Simulation summary

HfAlCN in R3m by PBE -> D(E) averaged from about 0.2 eV below to about 0.2 eV above EF 0.035 states/eV per atom
CsCl-type MoTa by PBEsol -> electron-phonon coupling strength λ 0.256, electron mean free path at 300 K 16.96 nm
HgBaO2 in R-3m, (0001) biaxial strain, ε∥ = -1.5%, ε⊥ = 0 by LDA -> calculated energy band gap 2.24 eV
Nb2TiN3 in P-6m2 by PBE -> formation energy from the elements -1.25 eV/atom
MoSi2-type Ti2Pd in I4/mmm by MACE-MPA-0 (machine-learned potential) -> volume 16.0 Å³/atom; vs observed: volume 16.00 Å³/atom (diffraction)
HfSiSe in P4/nmm by PBEsol -> bulk elastic modulus 126 GPa
GaAl2P2As in P3m1, +2% biaxial strain in the (0001) plane by PBEsol (remark: without LO-TO splitting) -> highest Γ-point phonon frequency 426 1/cm
B1 CaTe by PBEsol -> direction-averaged hole mass mh (harmonic mean) 0.300 mₑ, G_VRH 25.36 GPa, modulus of elasticity (Hill average) 62.97 GPa, C11 94.09 GPa, C12 13.86 GPa, C44 18.49 GPa
Al2PtTi in P3m1 by rev-vdW-DF2 (remark: doubtful: it includes the strain energy of another functional's geometry) -> formation energy from the elements -0.42 eV/atom
zinc-blende InAs in F-43m by PBEsol -> G_VRH 26.35 GPa, modulus of elasticity (Hill average) 68.30 GPa, C11 78.46 GPa, C12 44.47 GPa, C44 35.36 GPa, Poisson's ratio from the Hill-averaged bulk and shear moduli 0.296; vs observed: shear modulus 28 GPa, Young's modulus 74 GPa, C11 83.2 GPa (single crystal), C12 45.26 GPa, C44 39.59 GPa (single crystal, 293 K), Poisson's ratio 0.3
NbVCN in R3m, in the TiNbCN lattice by r2SCAN -> product of resistivity and electron mean free path in the ab plane 8.125 10⁻¹⁶ Ω m², ρ × λ parallel to the c axis 20.06 10⁻¹⁶ Ω m²
infinite-layer CuCaO2 by r2SCAN -> D(E) averaged from about 0.2 eV below to about 0.2 eV above EF 0.172 states/eV per atom, ⟨vF⟩ 6.823 10⁵ m/s, directionally averaged bare plasma frequency 4.355 eV, ab-plane unscreened plasma frequency 5.318 eV, bare c-axis plasma frequency ωp,c 0.586 eV, product of resistivity and electron mean free path, averaged over directions 18.50 10⁻¹⁶ Ω m²